According to PBE, rhombohedral La-Ir compound LaIr3 in R-3m, rhombohedral ((0001) biaxial strain, ε = -0.8%) has a calculated band-gap energy of 0.00 eV. Experiment gives unstrained LaIr3 (R-3m) a band gap of 0 eV (a metal, no gap).
At the WC level, orthorhombic scandium tantalum oxide (ScTaO4) in Cmmm, orthorhombic shows a calculated band-gap energy of 2.46 eV.
According to revTPSS, monoclinic iron nickel phosphide (Fe3NiP4) in Pm, monoclinic (-1.5% uniaxial deformation along [100]) has a calculated band-gap energy of 0.00 eV.
At the HSE06@PBE level, monoclinic GeSn2N4 in P2_1/m, monoclinic (+1% uniaxial deformation along [001]) shows a calculated band-gap energy of 1.78 eV.
According to LDA, Ga2B2N3P in Pmm2 (at 2 GPa) has a calculated band-gap energy of 1.53 eV.
According to HSE06, 1T-HfS2 in P-3m1, trigonal has a calculated band-gap energy of 1.66 eV. Measurements on HfS2 (P-3m1) find a band gap of 1.96 eV (1T octahedral layered).
According to GW (G0W0@PBEsol), trigonal W2Se3Te in P3m1, trigonal (pressurized to 4 GPa) has a calculated band-gap energy of 0.96 eV.
At the HSE06@PBE level, LaYGa2O6 in P4/mmm shows a calculated band-gap energy of 4.83 eV.
According to PBE, tetragonal barium zirconium titanium oxide (Ba2ZrTiO6) in P4/mmm, tetragonal has a calculated band-gap energy of 2.27 eV. In the lab, Ba2ZrTiO6 (alloy, Pm-3m) shows a band gap of 3.3 eV (diffuse reflectance).
At the PBE+rVV10L level, trigonal titanium tin selenide (TiSnSe4) in P-3m1, trigonal (+1.5% biaxial strain in (0001), no Poisson relaxation) shows a calculated band-gap energy of 0.00 eV.
At the PBE0@PBE level, LiOH in P4/nmm shows a calculated band-gap energy of 6.93 eV.
At the PBE0+D3(BJ)-ATM level, orthorhombic Zr4GeO10 in Immm, orthorhombic shows a calculated band-gap energy of 3.44 eV.
At the LDA level, tetragonal cadmium zinc selenide (CdZn4Se5) in I-4m2, tetragonal ((100) biaxial strain, ε = -3%) shows a calculated band-gap energy of 0.78 eV. In experiments on Cd0.2Zn0.8Se (alloy, zincblende, F-43m), the band gap is 2.37 eV (film, 300 K, spectroscopic ellipsometry).
At the HSE06@PBE level, rock-salt SrS in Fm-3m shows a calculated band-gap energy of 3.55 eV. In experiments on it, the band gap is 4.1 eV.
According to HSE06, tetragonal lutetium bismuth aluminum oxide (LuBiAl2O6) in P4/mmm, tetragonal has a calculated band-gap energy of 3.76 eV.
According to HSE06@PBE, GaAl3N4 in Cm has a calculated band-gap energy of 4.86 eV. In experiments on GaAl3N4 (alloy, P63mc), the band gap is 5.2 eV (film, doped, 295 K, photoluminescence).